DFT results

When NaCl-type scandium monoselenide (under biaxial strain of -1.5% in the (111) plane) is calculated with DFT (PBEsol), the density of states within about 0.2 eV of the Fermi level is 0.578 states/eV per atom, the mean Fermi velocity is 6.690 10⁵ m/s, the energy relative to the unstrained cell is 3.131 meV/atom and the mean in-plane stress, positive in tension is -1.609 GPa.
We ran HSE06+D3(BJ) on P4 Ti1 [Cmmm] and found that its volume is 15.1 Å³ per atom.
We ran PBEsol+DMFT on MnPdNiGa [I-4m2] (-1% biaxial strain in the (001) plane) and found that its largest lasting moment of a d shell in the paramagnet is 3.567 μB and its largest instantaneous moment of a d shell is 3.711 μB.
We ran DFT (r2SCAN) on Mg1 Se3 Zn2 [I-4m2] and found that its hole mass (harmonic mean over directions) is 0.371 m_e.
We ran SevenNet-0 (machine-learned potential) on Co2 Ir1 Nb2 Ru3 [Pmm2] and found that its shear modulus (Hill average) is 44.77 GPa, its Young's modulus (Hill average) is 126.2 GPa, its Poisson's ratio (Hill average) is 0.409, its longitudinal speed of sound in a polycrystal is 4.973 km/s, its transverse speed of sound in a polycrystal is 1.951 km/s and its elastic Debye temperature is 272.5 K.
When TiAgCuAl [F-43m] is calculated with PET-OMat-S (machine-learned potential) (remark: without LO-TO splitting), the top optical phonon is 247 cm⁻¹.
We ran DFT (LDA) on Co4 Fe3 Ge2 [P-3m1] (remark: doubtful: it includes the strain energy of another functional's geometry) and found that its energy of formation is -0.15 eV per atom.
We ran SCAN on LiAlTiSe4 [I-4] (remark: doubtful) and found that its hole mass (harmonic mean over directions) is 1.267 m_e.
We ran DFT (r2SCAN) on Heusler FeCo2Ge [Fm-3m] (+1% biaxial strain in the (001) plane) and found that its net moment is 1.50 μB per atom. Experimentally, unstrained FeCo2Ge (Fm-3m) has a saturation moment per atom of 1.42 μB (polycrystal, saturation magnetisation at 5 K).
When Al6 Ni3 Pt1 Ru2 [P4/mmm] is calculated with DFT (PBEsol), the volume is 12.7 Å³ per atom.
We ran HSEsol on TiV3O8 [Pm] (+3.6% shear strain between [100] and [010]) and found that its largest spin moment on one atom is 1.051 μB.
We ran hybrid DFT (HSE06) on Gd1 Ni1 O2 [R-3m] and found that its net moment is 1.50 μB per atom.
We ran vdW-DF-cx on CrGeAl2 [I4/mmm] and found that its net moment is 0.00 μB per atom.
We ran DFT (PBEsol) on CaCN2 [I-42d] and found that its volume is 19.0 Å³ per atom. Experiment gives CaCN2 (R-3m) a volume of 14.54 Å³/atom (diffraction).
When Au5 Fe3 [P2/m] (at the lattice parameters of Fe3Ir5) is calculated with DFT (PBEsol) (remark: doubtful), the net moment is 0.00 μB per atom.
When Y2FeAu [P4/mmm] (+1.5% biaxial strain in the (001) plane) is calculated with DFT (PBEsol), the lattice constant a is 3.457 Å, the lattice constant c is 6.883 Å, the density is 8.692 g/cm³, the mean distance to the nearest neighbour is 2.958 Å, the shortest distance from Au to its first shell of neighbours is 3.057 Å and the longest distance from Au to its first shell of neighbours is 3.457 Å.